Computed values

According to DFT-PBEsol, Cd1 S1 Se2 Zn2 [No. 156] (remark: doubtful) has an ε(0) of 10.3.
At the DFT (r2SCAN) level, Cr3Si-type Nb₃Si shows a lattice parameter a of 5.095 Å, a ρ_calc of 7.703 g/cm³, a mean nearest-neighbor separation of 2.623 Å, a smallest first-neighbour distance of niobium of 2.548 Å and a first-shell Nb bond distance (max.) of 3.120 Å. In the lab, it shows a = 5.091 Å (X-ray diffraction). In the lab, Nb3Si (Ni3P type) shows a density of 7.3 g/cm³.
According to DFT-PBE, ordered Zr₀.₅Hf₀.₅Cu [No. 51] (at 8 GPa) (remark: doubtful: the k-mesh, or the interpolation on it, may be too coarse) has a density of states at the Fermi energy of 0.899 states/eV per atom.
According to DFT-PBE, La1 S3 Y1 [No. 156] (+1.2% uniaxial deformation along [0001]) has a total energy per atom referenced to zero strain of 0.369 meV atom⁻¹ and a uniaxial stress (+ tensile, − compressive) of 0.412 GPa.
At the SevenNet-0 (machine-learned potential) level, Ge1 Ir1 Pt3 Si3 [No. 6] shows a Hill shear modulus of 26.73 GPa, a VRH Young's modulus of 75.77 GPa, a ν (Hill average) of 0.417, a longitudinal wave speed c_L in a polycrystal of 3.891 km s⁻¹, an isotropic aggregate V_S of 1.465 km s⁻¹ and a Θ_D (elastic) of 198.2 K.
According to DFT (LDA), Fe2Pt2PdNi [Cm] has an atomic volume of 12.8 Å^3/atom.
At the DFT-PBEsol level, Co5 Ir2 Ni1 [No. 12] shows a smallest first-neighbour distance of iridium of 2.522 Å and a first-shell Ir bond distance (max.) of 2.568 Å.
At the DFT-PBEsol level, C1 Hf2 O6 [No. 21] shows a ΔE_f of -2.55 eV per atom.
At the DFT-PBEsol level, In3 N8 Sc4 Y1 [No. 6] ((001) biaxial strain, ε = +0.8%) (remark: doubtful) shows a m_h* (harmonic average over directions) of 0.587 m_e.
At the SCAN level, Al1 Ti1 [No. 166] shows a calculated band-gap energy of 0.00 eV. Measurements on Al1 Ti1 (P4/mmm) find a band gap of 0 eV (metallic, no gap).
At the DFT-PBE level, Mo1 O5 W1 [No. 38] ((100) biaxial strain, ε = -1%) shows a DOS within ~0.2 eV of E_F of 0.334 states/eV per atom, a total energy per atom referenced to zero strain of 5.212 meV atom⁻¹ and an average in-plane stress (tensile positive) of -5.936 GPa.
At the PBE+U level, Ba5Co2Cr3O14 [P1] shows a highest spin magnetic moment among all atomic sites of 2.650 Bohr magnetons.